DFT results

## VMn2GaO6 in R3, -0.8% biaxial strain in the (0001) plane
r²SCAN results
cell parameter a: 5.021 Å
lattice parameter c: 13.76 Å
density: 5.413 g/cm³
average nearest-neighbor distance ⟨d_NN⟩: 1.932 Å
minimum first-shell coordination distance d_min of O: 1.911 Å
longest O–neighbour distance in the first coordination sphere: 2.116 Å

## WAlO4 in C2/m, #12, +2% (100) biaxial strain
HSE results
cell parameter a: 8.931 Å
lattice parameter b: 5.829 Å
lattice parameter c: 4.647 Å
density: 7.552 g/cm³
average nearest-neighbor distance ⟨d_NN⟩: 1.906 Å
minimum first-shell coordination distance d_min of W: 1.907 Å
lab value: WAlO4 (C2/m): a = 9.069, b = 5.705, c = 4.541 Å (X-ray diffraction, on the paper's own axes); unstrained WAlO4 (C2/m): density = 7.69 g/cm³ (single crystal)

## stannite Cu2HgSiTe4
HSE results
cell parameter a: 6.152 Å
lattice parameter c: 11.92 Å
density: 6.378 g/cm³
average nearest-neighbor distance ⟨d_NN⟩: 2.590 Å
minimum first-shell coordination distance d_min of Te: 2.539 Å
longest Te–neighbour distance in the first coordination sphere: 2.847 Å
lab value: a = 6.095 Å (tetragonal), density = 6.5416 g/cm³ (tetragonal, calculated from X-ray cell)

## Ag2CuSn in Fm-3m, #225, P = 4 GPa
r²SCAN results
cell parameter a: 6.454 Å
density: 9.832 g/cm³
average nearest-neighbor distance ⟨d_NN⟩: 2.795 Å
Ag-site bond length averaged over the 8 nearest neighbours: 2.795 Å

## CsAuF4 in P4/mmm, #123
r²SCAN results
cell parameter a: 4.288 Å
lattice parameter c: 6.405 Å
density: 5.723 g/cm³
average nearest-neighbor distance ⟨d_NN⟩: 2.248 Å

## In4NPSb2 in R3m, #160, -1.5% (0001) biaxial strain
r²SCAN results
cell parameter a: 4.172 Å
lattice parameter c: 42.87 Å
density: 5.765 g/cm³
average nearest-neighbor distance ⟨d_NN⟩: 2.500 Å
minimum first-shell coordination distance d_min of N: 2.163 Å
longest N–neighbour distance in the first coordination sphere: 2.163 Å

## L12 Fe3Ga, -2.25% axial strain in the [111] direction
GGA-PBEsol results
cell parameter a: 3.584 Å
density: 8.564 g/cm³
average nearest-neighbor distance ⟨d_NN⟩: 2.511 Å
minimum first-shell coordination distance d_min of Fe: 2.511 Å
longest Fe–neighbour distance in the first coordination sphere: 2.557 Å
average transverse strain: 0.514 %
lab value: unstrained Fe3Ga (Pm-3m): a = 3.701 Å (diffraction)

## Sb2InSn in P4/mmm, #123, -2% (001) biaxial strain
r²SCAN results
cell parameter a: 4.228 Å
lattice parameter c: 6.161 Å
density: 7.193 g/cm³
average nearest-neighbor distance ⟨d_NN⟩: 2.989 Å
minimum first-shell coordination distance d_min of In: 2.989 Å
longest In–neighbour distance in the first coordination sphere: 3.081 Å

## AuCl3 in P21/c, -1.5% uniaxial strain along [100]
HSE06+D3 results
cell parameter a: 6.608 Å
lattice parameter b: 11.21 Å
lattice parameter c: 6.689 Å
density: 4.465 g/cm³
average nearest-neighbor distance ⟨d_NN⟩: 2.267 Å
minimum first-shell coordination distance d_min of Cl: 2.241 Å
lab value: AuCl3 (P21/c): a = 6.57, b = 11.04, c = 6.44 Å (X-ray cell quoted from Acta Cryst. 11, on the paper's own axes); unstrained AuCl3 (P21/c): density = 4.7 g/cm³

## Zn4Hg3Se3Te4 in R3m, #160, +2% (0001) biaxial strain
r²SCAN results
cell parameter a: 4.404 Å
lattice parameter c: 74.07 Å
density: 6.449 g/cm³
average nearest-neighbor distance ⟨d_NN⟩: 2.632 Å
minimum first-shell coordination distance d_min of Se: 2.452 Å
longest Se–neighbour distance in the first coordination sphere: 2.663 Å

## MnNi5Cu2 in I4/mmm, #139, P = 8 GPa
GGA-PBEsol results
cell parameter a: 3.482 Å
lattice parameter c: 13.71 Å
density: 9.506 g/cm³
average nearest-neighbor distance ⟨d_NN⟩: 2.433 Å
minimum first-shell coordination distance d_min of Ni: 2.425 Å
longest Ni–neighbour distance in the first coordination sphere: 2.465 Å

## ordered In0.4Ga0.6P0.8Sb0.2 in Cm, #8, -1.2% axial strain in the [010] direction
r²SCAN results
cell parameter a: 13.41 Å
lattice parameter b: 4.027 Å
lattice parameter c: 10.00 Å
density: 4.794 g/cm³
average nearest-neighbor distance ⟨d_NN⟩: 2.424 Å
minimum first-shell coordination distance d_min of P: 2.366 Å

## TiMnRuAl in F-43m, #216, AFM ↑↑↓↓
GGA-PBEsol results
cell parameter a: 5.970 Å
density: 7.207 g/cm³
average nearest-neighbor distance ⟨d_NN⟩: 2.585 Å

## beta-WP2
r²SCAN results
cell parameter a: 3.184 Å
lattice parameter b: 11.16 Å
lattice parameter c: 4.989 Å
density: 9.204 g/cm³
average nearest-neighbor distance ⟨d_NN⟩: 2.263 Å
minimum first-shell coordination distance d_min of P: 2.152 Å
lab value: a = 3.165, c = 4.973 Å (beta, orthorhombic, Cmc21 setting, on the paper's own axes), density = 9.17 g/cm³ (MoP2 type)

## ordered IrSnSe0.5S0.5 in Pc, #7
HSE results
cell parameter a: 6.309 Å
lattice parameter b: 6.267 Å
lattice parameter c: 6.335 Å
density: 10.50 g/cm³
average nearest-neighbor distance ⟨d_NN⟩: 2.459 Å
∠(a, c) of the conventional cell: 112.3 degrees

## TiTaRe2Mo2 in Imm2, #44, P = 10 GPa
r²SCAN results
cell parameter a: 5.094 Å
lattice parameter b: 5.184 Å
lattice parameter c: 7.256 Å
density: 13.75 g/cm³
average nearest-neighbor distance ⟨d_NN⟩: 2.702 Å
minimum first-shell coordination distance d_min of Mo: 2.547 Å

## AgCuCdSiSe4 in I-4, #82
GGA-PBEsol results
cell parameter a: 5.794 Å
lattice parameter c: 11.17 Å
density: 5.561 g/cm³
average nearest-neighbor distance ⟨d_NN⟩: 2.399 Å

## C18H4Cl4As4S4 in P-1, #2
r²SCAN+D3(BJ) results
cell parameter a: 7.145 Å
lattice parameter b: 8.601 Å
lattice parameter c: 9.891 Å
density: 2.422 g/cm³
average nearest-neighbor distance ⟨d_NN⟩: 1.455 Å
minimum first-shell coordination distance d_min of C: 1.082 Å

## NbMoS4 in R3m, #160, P = 1.5 GPa
r²SCAN+D3(BJ) results
cell parameter a: 3.238 Å
lattice parameter c: 35.44 Å
density: 4.910 g/cm³
average nearest-neighbor distance ⟨d_NN⟩: 2.429 Å
minimum first-shell coordination distance d_min of S: 2.411 Å
longest S–neighbour distance in the first coordination sphere: 2.448 Å

## ordered Cd0.75Zn0.25S in R-3m, #166
r²SCAN results
cell parameter a: 3.785 Å
lattice parameter c: 37.33 Å
density: 5.711 g/cm³
average nearest-neighbor distance ⟨d_NN⟩: 2.663 Å
minimum first-shell coordination distance d_min of Zn: 2.586 Å
longest Zn–neighbour distance in the first coordination sphere: 2.586 Å

## Pb2CdZnSe4 in P3m1
HSE results
cell parameter a: 4.267 Å
lattice parameter c: 16.20 Å
density: 5.900 g/cm³
average nearest-neighbor distance ⟨d_NN⟩: 2.701 Å

## Hf6FeGa2 in P-62m, at 8 GPa
r²SCAN results
cell parameter a: 7.582 Å
lattice parameter c: 3.242 Å
density: 13.03 g/cm³
average nearest-neighbor distance ⟨d_NN⟩: 2.683 Å
Fe-site bond length averaged over the 6 nearest neighbours: 2.500 Å

## Co3N in P6322
GGA-PBEsol results
cell parameter a: 4.465 Å
lattice parameter c: 4.273 Å
density: 8.587 g/cm³
average nearest-neighbor distance ⟨d_NN⟩: 1.847 Å
minimum first-shell coordination distance d_min of N: 1.847 Å
longest N–neighbour distance in the first coordination sphere: 1.847 Å
lab value: Co3N (hexagonal close-packed): density = 7.92 g/cm³

## ZrMnO4 in P21/c, #14, P = 6 GPa
r²SCAN results
cell parameter a: 5.442 Å
lattice parameter b: 4.640 Å
lattice parameter c: 5.439 Å
density: 5.451 g/cm³
average nearest-neighbor distance ⟨d_NN⟩: 1.907 Å
minimum first-shell coordination distance d_min of O: 1.850 Å